DFT results

C4Nb7Mo (P3m1) by r2SCAN meta-GGA => volume 14 Å³/atom
InAg5F8 (I-4) by vdW-DF2 => volume 15 Å³/atom
ZnRb2GeSe4 (I-42m), -3% biaxial strain in the (100) plane by DFT (PBEsol) => volume 26 Å³/atom
cubic perovskite MoBaO3 (Pm-3m), +2.4% biaxial strain in the (001) plane by TPSS => volume 14 Å³/atom
Mg3SSeTe (Cm) by MACE-MPA-0 (machine-learned potential) => volume 28 Å³/atom
GaNb (Cmcm) by TM => volume 16 Å³/atom
SnSc (Cmcm) by BEEF-vdW => volume 24 Å³/atom
barium bismuth oxyborate (BaBiBO4) (C2/m) by DFT (PBEsol) => volume 15 Å³/atom
Fe7Ni (Im-3m) by r2SCAN meta-GGA => volume 12 Å³/atom
Pt2ScLaGe2 (P-3m1) by HSE06 hybrid DFT => volume 20 Å³/atom
Zn3CaO4 (Pm-3m) by DFT (PBEsol) => volume 11 Å³/atom
tungsten diphosphide (WP2) (C2/m), -1.5% biaxial strain in the (100) plane by rMS-RPBEl => volume 14 Å³/atom; vs measured: unstrained WP2 (C2/m): volume 14.60 Å³/atom (diffraction)
AlTi2N (P63/mmc) by DFT (PBEsol) => volume 13 Å³/atom
CuSn2 (I4/mcm) by r2SCAN meta-GGA => volume 21 Å³/atom
Ni2ZnCa2 (Immm), +1.6% biaxial strain in the (100) plane by SevenNet-l3i5 (machine-learned potential) => volume 20 Å³/atom
ordered Cd0.4Zn0.6S0.4Te0.6 (R3m), +2.4% biaxial strain in the (0001) plane by r2SCAN meta-GGA => volume 28 Å³/atom